Calculated properties

TaSi3C3Sn [Pmm2, #25] by GGA-PBEsol => density of states within about 0.2 eV of the Fermi energy 0.347 states/eV per atom
ScZnInC2 [P-4m2, #115] by GGA-PBEsol => electron effective mass m* 0.22 m₀
In2BAlN4 [I-4, #82], -2% equibiaxial strain in (001) by PBE+D4 => average volume per atom 11.0 Å³ per atom
RbBiO2 [R-3m, #166] by SCAN => hole conductivity effective mass (directional harmonic mean) 1.818 m₀
BaZn2B2 [I4/mmm] by GGA-PBE => formation enthalpy 0.38 eV per atom
VNb2N3 [Immm, #71] by WC => density of states within about 0.2 eV of the Fermi energy 0.587 states/eV per atom, spin polarization near the Fermi level 30.36 %, maximum site-projected spin moment 1.320 μ_B
Pb3Ti2SnO9 [Pm, #6] by GGA-PBE => electron effective mass m* 1.54 m₀
In [I4/mmm], at 2 GPa by PBE+D4 => average volume per atom 25.0 Å³ per atom; vs measured: In (I4/mmm) at ambient pressure: volume 26.14 Å³/atom (diffraction)
NbTa [Pm-3m, #221] by GGA-PBE => formation enthalpy 0.00 eV per atom
Bi2Te3, 2D sheet by GGA-PBEsol => EA 4.44 eV
MgAl2O4 spinel [Fd-3m, #227] by r²SCAN => formation enthalpy -3.32 eV per atom; vs measured: formation enthalpy -552.8 kcal/mol (spinel, 298 K)
Hg2SeTe [R3m, #160], (10-10)-plane biaxial strain: +3%, cell clamped out of plane by GGA-PBEsol => average distance from each atom to its closest neighbor 2.741 angstrom, shortest Se–neighbor distance in the first coordination shell 2.698 angstrom, longest Se–neighbour distance in the first coordination sphere 2.771 angstrom
GeBiSbTe4, 2D sheet by GGA-PBE => EA 4.18 eV
HfS2 [P-3m1, #164], same cell size and shape as HfSe2 by optB88-vdW => elastic stiffness constant C33 4.43 GPa, elastic stiffness constant C44 4.00 GPa
h-BN by LDA => average volume per atom 8.8 Å³ per atom; vs measured: volume 9.04 Å³/atom (diffraction)
W4S3Te5 [Pm, #6], +2% strain applied along the [010] axis by vdW-DF-cx => theoretical electronic band gap 0.00 eV